Simulation summary

Within HSE06, Na2B2ZrO6 in R-3m is found to have a V/N of 12 Å³ per atom. Within rSCAN, MgWF6 in Fm-3m is found to have a V/N of 15 Å³ per atom. Within optPBE-vdW, MgHfPtZn in F-43m (at 5 GPa) is found to have a V/N of 17 Å³ per atom. silicon disulfide in Pna21 was studied in BLYP, where its V/N equals 25 Å³ per atom. Experimentally, SiS2 (I-42d) has a volume of 21.34 Å³/atom (diffraction). HgZn3Se2Te2 in P3m1 (-1.5% uniaxial strain along [11-20]) was studied in PBEsol, where its V/N equals 26 Å³ per atom. CaCoPH in R-3m was studied in PBEsol, where its V/N equals 14 Å³ per atom. Ba2TeH2 in P-3m1 (at 8 GPa) was studied in PET-MAD-S 1.6+D3(BJ) (machine-learned potential), where its V/N equals 24 Å³ per atom. Within PBE0, Sr3P2 in C2/m is found to have a V/N of 33 Å³ per atom. Within PBEsol, zinc tin antimonide in I-42d (+3.6% biaxial strain in the (001) plane) is found to have a V/N of 32 Å³ per atom. Within r2SCAN+SOC, Mo5IrAl2 in P-4m2 is found to have a V/N of 15 Å³ per atom. Within r²SCAN, In2Ga3PAs4 in R3m is found to have a V/N of 24 Å³ per atom. Within HSE06+D3(BJ), Hf4Ta4Se3S in I4mm is found to have a V/N of 18 Å³ per atom. Within HSEsol, Pd3Pt5In4 in P-1 is found to have a V/N of 16 Å³ per atom. NaC in Immm was studied in MACE-MPA-0 (machine-learned potential), where its V/N equals 18 Å³ per atom. When it is measured, the volume is 18.05 Å³/atom (diffraction). MgCdZn2Se4 in Amm2 was studied in r2SCAN+D3(BJ), where its V/N equals 25 Å³ per atom. Within PBEsol, Ba2SrSnO in P4/mmm is found to have a V/N of 30 Å³ per atom. BaLa2O2 in I4/mmm was studied in LDA, where its V/N equals 32 Å³ per atom. Within rSCAN, Ba2PCl in R-3m is found to have a V/N of 35 Å³ per atom. When it is measured, the volume is 35.15 Å³/atom (diffraction). Within optB88-vdW, AgCu2Al in Pmm2 is found to have a V/N of 14 Å³ per atom. SrAg2GaSn in Imm2 was studied in optB88-vdW, where its V/N equals 25 Å³ per atom. Ga3AlN2As2 in Cm was studied in HSE06, where its V/N equals 16 Å³ per atom. MgY2ScN in P4/mmm was studied in r²SCAN, where its V/N equals 22 Å³ per atom. Within MS2, LiScAgAl in F-43m is found to have a V/N of 17 Å³ per atom. Within PBEsol, In3Al3Sb2As4 in P3m1 (at 2 GPa) is found to have a V/N of 27 Å³ per atom. SrPdSn2Si in I4mm was studied in r²SCAN, where its V/N equals 23 Å³ per atom. Within optB88-vdW, K2NaCaF6 in Fm-3m (at 6 GPa) is found to have a V/N of 15 Å³ per atom. sodium gallate in R-3m was studied in PBEsol, where its V/N equals 10 Å³ per atom. Experimentally, NaGaO2 (Pna21) has a volume of 13.12 Å³/atom (diffraction). Within BEEF-vdW, Ni2PdSn in P63/mmc is found to have a V/N of 15 Å³ per atom. Within LDA, Pb6SSe4Te in P3m1 is found to have a V/N of 27 Å³ per atom. CoPd3 in Pm-3m was studied in r2SCAN+rVV10, where its V/N equals 14 Å³ per atom. Within LDA, Ni7Cu in Fm-3m is found to have a V/N of 10 Å³ per atom. Within PBEsol, ScPtCoIn in F-43m is found to have a V/N of 16 Å³ per atom.